Mg5CdO6 (No. 164) by DFT-r2SCAN -> V/N 9.9 Å3/atom
W5Ag (No. 65), -2% (001) biaxial strain by MACE-MPA-0 (machine-learned potential) -> V/N 16.0 Å3/atom
PtB2 (No. 59) by DFT-PBEsol -> V/N 9.8 Å3/atom
MgCuAl (Imma) by r2SCAN-L -> V/N 15.5 Å3/atom
Pd3Au (No. 139), at p = 8 GPa by HISS (remark: doubtful: it relaxed to a cell whose proportions differ from the given one's by over 8%) -> V/N 14.9 Å3/atom
CsRbTe (No. 216) by vdW-DF2 -> V/N 57.9 Å3/atom
Ta2Co (No. 140), -3% (001) biaxial strain by BEEF-vdW -> V/N 15.1 Å3/atom; vs lab value: unstrained Ta2Co (I4/mcm): volume = 15.49 Å³/atom (diffraction)
Pt8Sn (No. 139) by DFT-HSE06 -> V/N 15.5 Å3/atom
SrHfP2O8 (No. 147) by SevenNet-l3i5 (machine-learned potential) -> V/N 14.4 Å3/atom
In3GaP3As (No. 6), at p = 2 GPa by DFT-r2SCAN -> V/N 24.3 Å3/atom
NaCl-type CdSe, +2.4% (110) biaxial strain by DFT-HSE06 -> V/N 23.7 Å3/atom; vs lab value: unstrained CdSe (P63mc): volume = 28.05 Å³/atom (diffraction)
Mg2CdHgZn2Te6 (No. 3), +2.4% (001) biaxial strain by DFT-HSE06 -> V/N 29.8 Å3/atom
NaCu2PSeS3 (Cm) by DFT-HSE06 -> V/N 20.1 Å3/atom
CdZnIn4O8 (No. 160), +0.8% (0001) biaxial strain by DFT-r2SCAN -> V/N 13.4 Å3/atom
NbW3 (No. 131) by DFT-PBEsol -> V/N 16.3 Å3/atom
Ti3Al5 (No. 65) by DFT-r2SCAN -> V/N 15.9 Å3/atom
GaBN2 (No. 115) by DFT (LDA) -> V/N 8.4 Å3/atom
KBiTi2O6 (No. 99) by DFT-HSE06 (remark: doubtful: it relaxed to a cell whose proportions differ from the given one's by over 8%) -> V/N 13.5 Å3/atom
ordered AlP0.4As0.6 (No. 119), at p = 3 GPa by PET-MAD-S 1.6 (machine-learned potential) -> V/N 21.1 Å3/atom
ordered MgS0.2Se0.8 (No. 139) by DFT-r2SCAN -> V/N 19.8 Å3/atom
LaCo3Cu2 (No. 191) by PET-OMat-S (machine-learned potential) -> V/N 14.9 Å3/atom
PbSn3Se3S (No. 38) by SOGGA11 -> V/N 25.7 Å3/atom
C15 NbCo2 by BLYP -> V/N 13.3 Å3/atom; vs lab value: volume = 12.95 Å³/atom (diffraction)
LiTaRuSi (F-43m) by DFT (LDA) -> V/N 13.1 Å3/atom